When Li<sub>3</sub>PO<sub>4</sub> in No. 215 is calculated with GGA-PBEsol, the atomic volume is 15 Å³/atom. When Li3PO4 (Pnma) is measured, the volume is 9.89 Å³/atom (diffraction).

We ran DFT-LDA on ordered Mg<sub>0.25</sub>Zn<sub>0.75</sub>Te in No. 215 (-3% biaxial strain in the (110) plane) and found that its atomic volume is 28 Å³/atom.

We ran HISS on GaAgAuY in No. 44 and found that its atomic volume is 20 Å³/atom.

When Si<sub>2</sub>CN<sub>4</sub> in No. 41 (+0.5% biaxial strain in the (001) plane) is calculated with HSE06+BSE, the electron–hole binding energy of the lowest direct excitonic state is 1.431 eV and the n<sub>BSE</sub>(589 nm) is 1.880.

We ran PET-OMat-S (machine-learned potential) on AlBN<sub>2</sub> in No. 160 (-0.75% uniaxial strain along [0001]) and found that its mean phonon thermal conductivity κ<sub>ph</sub> at a temperature of 300 K is 31.83 W/m·K, its κ<sub>L</sub> perpendicular to c at 300 K is 32.48 W/m·K and its average lattice thermal conductivity of the isotopically pure crystal at 300 K is 32.27 W/m·K.

When CuAgBr<sub>6</sub> in No. 148 is calculated with r²SCAN (remark: doubtful), the theoretical density is 5.005 g/cm³.

When trigonal BaSi<sub>2</sub> in No. 164 (+0.75% biaxial strain in the (10-10) plane) is calculated with HSE, the atomic volume is 26 Å³/atom. In experiments on unstrained BaSi2 (P-3m1), the volume is 25.20 Å³/atom (diffraction).

When Al<sub>2</sub>Pt<sub>5</sub>La in No. 139 is calculated with GGA-PBEsol, the atomic volume is 16 Å³/atom.

When cooperite (PtS) (-1.5% uniaxial strain along [100], other dimensions held) is calculated with WC, the lowest optical-branch frequency at the BZ center (negative for an imaginary mode) is 105.6 cm-1.

When BeKSb in No. 187 is calculated with HSEsol, the computed E<sub>gap</sub> is 1.2 eV.

We ran TASK on SnSi<sub>5</sub> in No. 119 (+3.6% uniaxial strain along [110]) and found that its computed E<sub>gap</sub> is 0.5 eV.

When ordered GaTe<sub>0.125</sub>Se<sub>0.875</sub> in No. 156 is calculated with PBEsol+D3 (remark: doubtful: it includes the strain energy of another functional's geometry), the enthalpy of formation is -0.5 eV atom⁻¹.